compound	symmetry	theory	remark	result	experiment
Cu3SiO4	I-42m	r2SCAN+U+rVV10	-	largest local moment 0.55 μB; magnetisation μ_0M 0.00 T; FM stabilisation energy against the most favourable competing order -4 meV per magnetic atom	-
CaYb2O4	Pnma	r2SCAN	the magnetic order is undecided	largest local moment 0.93 μB; magnetisation μ_0M 0.25 T; FM stabilisation energy against the most favourable competing order 0.0 meV per magnetic atom	-
Sr24AlIr7O48	P1	r2SCAN	the magnetic order is undecided	largest local moment 1.17 μB; magnetisation μ_0M 0.00 T; absolute spin polarisation at the Fermi level 0.00 %; FM stabilisation energy against the most favourable competing order -12 meV per magnetic atom	-
PrUTe6	Amm2	r2SCAN+D4	4f moments left out; the magnetic order is undecided	largest local moment 2.61 μB; magnetisation μ_0M 0.13 T; absolute spin polarisation at the Fermi level 68 %; FM stabilisation energy against the most favourable competing order 0.0 meV per magnetic atom	-
Mn7ZnN2	P4/mmm	r2SCAN	-	largest local moment 3.89 μB; magnetisation μ_0M 1.11 T; absolute spin polarisation at the Fermi level 37 %	-
Fe6CoGe	R3m	r2SCAN	-	largest local moment 2.86 μB; magnetisation μ_0M 2.13 T; absolute spin polarisation at the Fermi level 39 %; FM stabilisation energy against the most favourable competing order 45 meV per magnetic atom	-
Rb2NiAuO4	Amm2	r2SCAN	-	largest local moment 0.71 μB; magnetisation μ_0M 0.00 T; FM stabilisation energy against the most favourable competing order -5 meV per magnetic atom	-
TiV	P21/m	r2SCAN+rVV10	-	largest local moment 1.91 μB; magnetisation μ_0M 0.00 T; absolute spin polarisation at the Fermi level 0.00 %	-
MnZn8	C2/m	r2SCAN	-	largest local moment 3.79 μB; magnetisation μ_0M 0.00 T; absolute spin polarisation at the Fermi level 0.00 %; FM stabilisation energy against the most favourable competing order -37 meV per magnetic atom	-
Ti2NbMo2	I4/mmm	r2SCAN	the magnetic order is undecided	largest local moment 0.34 μB; magnetisation μ_0M 0.12 T; absolute spin polarisation at the Fermi level 9 %; FM stabilisation energy against the most favourable competing order 0.0 meV per magnetic atom	-
ScCd2	P6/mmm	r2SCAN	-	largest local moment 0.31 μB; magnetisation μ_0M 0.08 T; absolute spin polarisation at the Fermi level 35 %; FM stabilisation energy against the most favourable competing order 6 meV per magnetic atom	-
MnRuAs2	Pmn21	r2SCAN	-	largest local moment 3.38 μB; magnetisation μ_0M 0.59 T; absolute spin polarisation at the Fermi level 68 %; FM stabilisation energy against the most favourable competing order 98 meV per magnetic atom	-
V2SiO5	I41/amd	r2SCANh	-	largest local moment 1.48 μB; magnetisation μ_0M 0.00 T; FM stabilisation energy against the most favourable competing order -113 meV per magnetic atom	-
vanadium diselenide (VSe2)	P63/mmc	r2SCAN+rVV10	the magnetic order is undecided	largest local moment 1.19 μB; magnetisation μ_0M 0.00 T; absolute spin polarisation at the Fermi level 34 %; FM stabilisation energy against the most favourable competing order -1 meV per magnetic atom	-
CaMn7O12	Im-3	r2SCAN	-	largest local moment 3.37 μB; magnetisation μ_0M 1.58 T; absolute spin polarisation at the Fermi level 100 %; FM stabilisation energy against the most favourable competing order 11 meV per magnetic atom	-
Dy3MoO7	C2221	r2SCAN	4f moments left out; the magnetic order is undecided	largest local moment 0.50 μB; magnetisation μ_0M 0.08 T; FM stabilisation energy against the most favourable competing order 1 meV per magnetic atom	-
La4Ir6O19	I23	PBEsol	the magnetic order is undecided	largest local moment 0.18 μB; magnetisation μ_0M 0.02 T; absolute spin polarisation at the Fermi level 10 %; FM stabilisation energy against the most favourable competing order 0.0 meV per magnetic atom	-
CaW3O9	P21/m	r2SCAN+U	-	largest local moment 0.68 μB; magnetisation μ_0M 0.14 T; absolute spin polarisation at the Fermi level 97 %; FM stabilisation energy against the most favourable competing order 9 meV per magnetic atom	-
MnSnTeO6	P321	r2SCAN	the magnetic order is undecided	largest local moment 4.18 μB; magnetisation μ_0M 0.00 T; FM stabilisation energy against the most favourable competing order -8 meV per magnetic atom	ordered moment = 5.1 μB (chiral trigonal, MnSb2O6 type, for Mn, 3 K, neutron powder diffraction), saturation moment per atom = 0.5444 μB (chiral trigonal, MnSb2O6 type, powder, 2.5 K, pulsed-field magnetisation)
titanium monotelluride (TiTe)	P63/mmc	r2SCAN	the magnetic order is undecided	largest local moment 1.33 μB; magnetisation μ_0M 0.00 T; absolute spin polarisation at the Fermi level 0.00 %	-
GdMnO4	I41/amd	r2SCAN+U	-	largest local moment 6.88 μB; magnetisation μ_0M 0.00 T; FM stabilisation energy against the most favourable competing order -4 meV per magnetic atom	-
Au8Sc7VS16	C2/m	r2SCANh	-	largest local moment 1.77 μB; magnetisation μ_0M 0.00 T; FM stabilisation energy against the most favourable competing order -1 meV per magnetic atom	-
Sr2RuNbO6	P21/c	r2SCAN	-	largest local moment 0.62 μB; magnetisation μ_0M 0.09 T; FM stabilisation energy against the most favourable competing order 21 meV per magnetic atom	-
CaLaCrTiO6	Pc	r2SCAN	-	largest local moment 2.33 μB; magnetisation μ_0M 0.00 T; FM stabilisation energy against the most favourable competing order -18 meV per magnetic atom	-
Mg15NbSi16O48	Cm	r2SCAN	the magnetic order is undecided	largest local moment 0.42 μB; magnetisation μ_0M 0.02 T; FM stabilisation energy against the most favourable competing order 0.0 meV per magnetic atom	-
YTaGe	P4/nmm	r2SCAN+rVV10	-	largest local moment 0.22 μB; magnetisation μ_0M 0.12 T; absolute spin polarisation at the Fermi level 28 %; FM stabilisation energy against the most favourable competing order 10 meV per magnetic atom	-
Lu12Ta3WO28	P1	r2SCAN	the magnetic order is undecided	largest local moment 0.38 μB; magnetisation μ_0M 0.02 T; FM stabilisation energy against the most favourable competing order 0.0 meV per magnetic atom	-
V4Ge2C	P-62m	r2SCAN	-	largest local moment 0.33 μB; magnetisation μ_0M 0.00 T; absolute spin polarisation at the Fermi level 4 %	-
FePt15Se16	Fmm2	r2SCAN	the magnetic order is undecided	largest local moment 3.38 μB; magnetisation μ_0M 0.07 T	-
Gd2HfS5	Pnma	r2SCAN	-	largest local moment 6.99 μB; magnetisation μ_0M 0.00 T; FM stabilisation energy against the most favourable competing order -4 meV per magnetic atom	-
Na7Sr8Mn8CuH48	Imm2	HSE06	the magnetic order is undecided	largest local moment 1.61 μB; magnetisation μ_0M 0.11 T; FM stabilisation energy against the most favourable competing order -4 meV per magnetic atom	-
Ti3VN	P2/m	r2SCAN	-	largest local moment 1.63 μB; magnetisation μ_0M 0.26 T; absolute spin polarisation at the Fermi level 14 %; FM stabilisation energy against the most favourable competing order 19 meV per magnetic atom	-